DFT results

We ran PBEsol on Ba₂SnTiO₆ (space group #225) and found that its mean atomic volume is 13.3 Å3/atom.

When Ca₄As₂HBr (space group #166) is calculated with SCAN, the mean atomic volume is 25.4 Å3/atom.

When Ta2V3W (space group R-3m) is calculated with HSE06, the mean atomic volume is 15.4 Å3/atom.

When Ni₃Cu₃Ga₂ (space group #47) (-1.5% biaxial strain in the (010) plane) is calculated with r²SCAN, the mean atomic volume is 11.4 Å3/atom.

We ran HSEsol on hexagonal C40 TiSi₂ (+1.5% uniaxial strain along [1-100]) and found that its mean atomic volume is 13.8 Å3/atom. Experiment gives unstrained TiSi2 (Fddd) a volume of 14.14 Å³/atom (diffraction).

When Zr2PdSi2 (space group Immm) is calculated with PBEsol, the mean atomic volume is 16.6 Å3/atom.

We ran HSE06 on Ta3W3Mo2 (space group Cmm2) and found that its mean atomic volume is 16.4 Å3/atom.

When C₃I₃As₃ (space group #167) (at 3 GPa) is calculated with rVV10, the mean atomic volume is 26.2 Å3/atom.

We ran B3PW91 on MgHfN₂ (space group #156) and found that its mean atomic volume is 12.4 Å3/atom.

We ran r²SCAN on B₄PNSb₂ (space group #25) and found that its mean atomic volume is 13.2 Å3/atom.

We ran PET-OMat-S (machine-learned potential) on Ga2AlAs3 (space group I-4m2) (+2.4% biaxial strain in the (001) plane) and found that its mean atomic volume is 24.3 Å3/atom.

When CaRu₂S₅O (space group #8) is calculated with PBEsol, the mean atomic volume is 16.0 Å3/atom.

We ran MACE-MPA-0 (machine-learned potential) on CrO (space group #131) (-1.6% biaxial strain in the (001) plane) (remark: doubtful: it relaxed to a cell whose proportions differ from the given one's by over 8%) and found that its mean atomic volume is 12.7 Å3/atom.

We ran MACE-MPA-0 (machine-learned potential) on Sr2Ga2Bi (space group Cmmm) (+1% biaxial strain in the (001) plane) and found that its mean atomic volume is 30.4 Å3/atom.

We ran rVV10 on CSe2 (space group Pbcn) and found that its mean atomic volume is 28.7 Å3/atom.

When Sr₃MoO₆ (space group #12) (at 5 GPa) is calculated with PBEsol, the mean atomic volume is 14.0 Å3/atom.